Calculations on AgF in P63/mmc with r2SCAN+rVV10 yield a volume of 13.8 Å³ per atom. As measured, AgF (Fm-3m) has a volume of 14.89 Å³/atom (diffraction).
With a Pourbaix diagram (r2SCAN, with tabulated energies of ions and oxides), we obtain for CaMnO3 in No. 62 (pH: 7) a thermodynamic driving force for aqueous decomposition at pH 7 and a potential of 1.23 V of 0.16 eV atom⁻¹, an atomic fraction lost to dissolution or gas evolution at pH 7 and 1.23 V (excluding O and H) of 50 % and a V(O-containing solid products)/V(parent) at pH 7, E = 1.23 V of 0.5.
With r2SCAN, we obtain for Ba2LiO6Os in No. 225 a relative mass loss Δm/m0 for the first O2 release step of 9.9 %.
Calculations on LiCa2C3H in No. 127 with PBE yield a calculated minimum direct energy gap of 1.56 eV.
Calculations on HfN2Zn in No. 166 with HSE06 yield a calculated minimum direct energy gap of 3.82 eV, a density of 10.12 g/cm³ and a formation energy ΔEcp relative to the most competing phases of 96 meV atom⁻¹.
With r2SCAN, we obtain for MgO6Sr2U in No. 87 a density of 6.44 g/cm³, a formation energy ΔEcp relative to the most competing phases of 19 meV atom⁻¹ and a cohesive energy Ec of 6.08 eV atom⁻¹.
Calculations on CaO·H2O in No. 59 with PBE yield a volume of 10.0 Å³ per atom. In experiments on CaH2O2 (P-3m1), the volume is 10.96 Å³/atom (298 K, diffraction).
Calculations on BiKNa2 in No. 225 with r2SCAN yield a magnetic moment of 0.00 Bohr magnetons per atom.